{"compound": "(111) Fe surface", "space_group": "Fm-3m, no. 225", "system": "slab thickness = 5.9 Å", "method": "PBEsol", "remark": "doubtful", "surface energy [J/m²]": 3.09, "experimental value": "Fe (phase not stated): mean surface energy 1.95 J/m² (crystal-vapour)"}
{"compound": "HfFe2", "space_group": "Fd-3m", "system": "Zr substituting for Hf, 25% Zr", "method": "WC", "density of states within about 0.4 eV of the Fermi level [states/eV per atom]": 0.921, "spin polarisation near the Fermi level [%]": -10.68, "net spin moment of the cell [μB]": 11.83, "largest spin moment on one atom [μB]": 1.725}
{"compound": "PdPtSe4", "space_group": "P2/m, no. 10", "system": "H_i (q = 0) defect, 24-atom simulation cell, with respect to the elemental phases", "method": "PET-OMAD-S (machine-learned potential)", "remark": "doubtful: it includes the strain energy of another functional's geometry", "formation energy [eV]": 0.29}
{"compound": "rock-salt MgS", "space_group": "Fm-3m", "system": "(001) surface, 7.8 Å film", "method": "WC", "electron affinity [eV]": 2.76}
{"compound": "(110) NbP surface", "space_group": "I41md, no. 109", "system": "slab thickness = 7.0 Å", "method": "PBE", "work function [eV]": 3.91}
{"compound": "O6Si2Sn", "space_group": "C2, no. 5", "system": "In_Sn defect, 1 of 4 replaced", "method": "PBE", "net spin moment of the cell [μB]": 1, "largest spin moment on one atom [μB]": 0.126}
{"compound": "(110) B1 BaO surface", "system": "slab thickness = 11.7 Å", "method": "PBEsol", "remark": "doubtful", "mean distance to the nearest neighbour [Å]": 2.542}
{"compound": "ordered Ge0.3Si0.7", "space_group": "R3m, no. 160", "system": "Cu_i (q = 0) defect, 30-atom host supercell, Si-rich regime", "method": "LDA", "remark": "doubtful: it includes the strain energy of another functional's geometry", "formation energy [eV]": 1.38}
{"compound": "CdZnSe2", "space_group": "Pmc21", "method": "HSE03", "calculated widest gap near the Fermi level [eV]": 1.604, "calculated gap between filled and empty levels [eV]": 1.604, "experimental value": "CdZnSe2 (alloy, F-43m): band gap 2.1 eV (experimental value quoted from Adachi's 2009 compilation)"}
{"compound": "(110) CHf3N2 surface", "space_group": "I4/mmm, no. 139", "system": "slab thickness = 11.4 Å", "method": "r2SCAN", "density of states within about 0.2 eV of the Fermi level [states/eV per atom]": 0.231}
{"compound": "layered hexagonal AlN", "space_group": "P63/mmc, no. 194", "system": "N_i (q = 0) defect, 48-atom host supercell, Al-rich regime", "method": "PBE", "formation energy [eV]": 7.38}
{"compound": "(100) tetragonal HfO3Sr surface", "space_group": "I4/mcm, no. 140", "system": "slab thickness = 5.7 Å", "method": "HSE06@PBE", "electron affinity [eV]": 1.42}
{"compound": "CdNi2O4", "space_group": "I41/a, no. 88", "system": "Al_Cd defect, 1 of 4 replaced", "method": "PBEsol", "lattice constant a [Å]": 5.812, "lattice constant c [Å]": 8.615, "mean distance from the doped site to its 4 nearest neighbours [Å]": 1.818, "change in volume per atom [%]": -3.476}
{"compound": "6R-I2Pb", "system": "two-dimensional structure, thickness of 3 layers", "method": "revPBE+D3(BJ)", "electron effective mass [electron masses]": 0.27}
{"compound": "β-Ga2O3", "system": "N_O defect (site 3 of 3), 1 of 18 replaced", "method": "r2SCAN", "net spin moment of the cell [μB]": 1, "largest spin moment on one atom [μB]": 0.641}
{"compound": "In2GaAlO6", "space_group": "P-6m2", "system": "P substituting for O (next to 3 Al), 1 in 18", "method": "LDA", "net spin moment of the cell [μB]": 0.943, "largest spin moment on one atom [μB]": 0.488}
{"compound": "ordered NbMoSe0.5S2.5", "space_group": "Pm, no. 6", "method": "GFN1-xTB (tight binding)", "bulk modulus [GPa]": 71}
{"compound": "Heusler MnNi2Sb", "space_group": "Fm-3m", "system": "(110) surface, 8.3 Å film", "method": "LDA", "surface energy [J/m²]": 1.28}
{"compound": "TaNbCN", "space_group": "Pmm2", "method": "r2SCAN", "lattice constant a [Å]": 2.864, "lattice constant b [Å]": 3.000, "lattice constant c [Å]": 10.37}
{"compound": "ordered Ge0.7Si0.3", "space_group": "Cm, no. 8", "system": "V_Ge (q = 0) defect (site 6 of 7), 30-atom host supercell, Si-rich regime", "method": "SCAN", "remark": "doubtful: it includes the strain energy of another functional's geometry", "formation energy [eV]": 3.20}
{"compound": "ordered Sr0.5Ca0.5O", "space_group": "R-3m, no. 166", "system": "As_O defect, 1 of 14 replaced", "method": "r2SCAN", "substitution energy [eV]": 7.12}
{"compound": "(100) ordered Cd0.2Zn0.8Te surface", "space_group": "I-4m2, no. 119", "system": "slab thickness = 4.4 Å", "method": "PET-OMAD-S (machine-learned potential)", "surface energy [J/m²]": 0.26}
{"compound": "(11-20) ordered Sc0.5Ga0.5N surface", "space_group": "P3m1, no. 156", "system": "slab thickness = 8.4 Å", "method": "PBEsol", "ionization energy [eV]": 4.41}
{"compound": "(110) 3C-GaP surface", "system": "slab thickness = 3.8 Å", "method": "PBEsol+D3(BJ)", "calculated smallest direct gap [eV]": 1.985, "experimental value": "bulk GaP (F-43m): smallest direct gap 2.9 eV (0 K)"}
{"compound": "(100) NaPd3 surface", "space_group": "I4/mmm, no. 139", "system": "slab thickness = 3.9 Å", "method": "PBEsol", "calculated band gap [eV]": 0.00}
{"compound": "β-Cl2Mg", "space_group": "P-3m1, no. 164", "method": "SevenNet-l3i5+D3(BJ) (machine-learned potential)", "formation energy [eV per atom]": -2.00, "experimental value": "Cl2Mg (R-3m): formation enthalpy -641.7 kJ/mol (298 K, reviewed thermochemical data)"}
{"compound": "LiScBiNbO6", "space_group": "Pm", "method": "PBEsol", "mean distance from Bi to its 5 nearest neighbours [Å]": 2.389, "mean distance from Sc to its 5 nearest neighbours [Å]": 2.050}
{"compound": "MgZn2-type Re2Zr", "method": "PET-OMat-S (machine-learned potential)", "formation energy [eV per atom]": -0.38}
{"compound": "Pb3HfZrTiO9", "space_group": "P3m1", "method": "PBE0", "calculated band gap [eV]": 4.80}
{"compound": "CuAgZn4In2Se8", "space_group": "Amm2", "method": "PET-MAD-S 1.6 (machine-learned potential)", "volume [Å³ per atom]": 24.4}
{"compound": "(11-20) ordered Ga0.6Al0.4As surface", "space_group": "R3m, no. 160", "system": "slab thickness = 4.1 Å", "method": "PBE", "calculated smallest direct gap [eV]": 1.821, "experimental value": "Ga0.6Al0.4As (alloy, F-43m): band gap 1.92 eV (film, 296 K, band-edge photoluminescence peak energy, composition by AES)"}
{"compound": "Si4CGe3", "space_group": "Cm", "method": "PBEsol", "density of states within about 0.2 eV of the Fermi level [states/eV per atom]": 0.083}